Calculated properties

- K2MnF6 (P63mc): HSE calculated minimum direct band gap 5.85 eV, mass density 3.02 g/cm^3, E_hull (compound itself excluded from the hull) -57 meV atom⁻¹; vs experimental value: density = 3.1 g/cm³ (hexagonal, X-ray diffraction)
- hexagonal AgNd3Se7Si (P63, no. 173): r²SCAN (remark: 4f levels left out) calculated minimum direct band gap 1.96 eV
- orthorhombic As2GaK2Na (Ibam, no. 72): r2SCAN+rVV10 calculated minimum direct band gap 1.44 eV
- BaSrLaBiO6 (P-1): HSE calculated minimum direct band gap 3.97 eV, mass density 6.79 g/cm^3, E_hull (compound itself excluded from the hull) 10 meV atom⁻¹
- monoclinic HS2Tb (P21/m, no. 11): HSE (remark: 4f levels left out) calculated minimum direct band gap 2.98 eV, calculated band gap with SOC 2.97 eV
- rhombohedral AsCdGaS (R3m, no. 160): HSE calculated minimum direct band gap 1.35 eV, mass density 4.99 g/cm^3, E_hull (compound itself excluded from the hull) 13 meV atom⁻¹
- RbNaO (P4/nmm): HSE calculated minimum direct band gap 3.93 eV
- ilmenite NaBiO3 (R-3): r2SCANh calculated minimum direct band gap 2.69 eV, mass density 6.57 g/cm^3, E_hull (compound itself excluded from the hull) -12 meV atom⁻¹; vs experimental value: density = 6.5 g/cm³ (given as relative density)
- cubic BaPo (Fm-3m, no. 225): HSE calculated minimum direct band gap 2.59 eV, calculated band gap with SOC 1.31 eV
- schafarzikite-type MnO4Sb2: r2SCAN+U calculated minimum direct band gap 1.90 eV; vs experimental value: band gap = 2.65 eV (optical band gap)
- tetragonal S4SiZn2 (I-4, no. 82): HSE calculated minimum direct band gap 3.96 eV, mass density 3.35 g/cm^3, E_hull (compound itself excluded from the hull) 42 meV atom⁻¹
- rhombohedral AlBiO3: HSE calculated minimum direct band gap 4.22 eV, mass density 8.49 g/cm^3, E_hull (compound itself excluded from the hull) 70 meV atom⁻¹; vs experimental value: density = 8.201 g/cm³ (perovskite, from unit-cell volume)
- trigonal Li2MgO2 (P-3m1, no. 164): HSE calculated minimum direct band gap 6.84 eV, mass density 2.77 g/cm^3, E_hull (compound itself excluded from the hull) 29 meV atom⁻¹
- Cu2CdGeTeS3 (C2): HSE calculated minimum direct band gap 1.38 eV, mass density 5.04 g/cm^3, E_hull (compound itself excluded from the hull) 27 meV atom⁻¹
- Ba3Lu4O9 (R32): HSE calculated minimum direct band gap 4.70 eV; vs experimental value: Ba3Lu4O9 (R3): band gap = 5.64 eV (powder, diffuse reflectance)
- orthorhombic CaO5Si2 (Pbam, no. 55): HSE calculated minimum direct band gap 7.32 eV, mass density 3.84 g/cm^3, E_hull (compound itself excluded from the hull) 165 meV atom⁻¹